| compound | space group | method | volume [Å³/atom] | observed |
|---|---|---|---|---|
| rock-salt SnSe | Fm-3m | PET-OMat-S (machine-learned potential) | 27.8 | volume = 27.27 Å³/atom (diffraction) |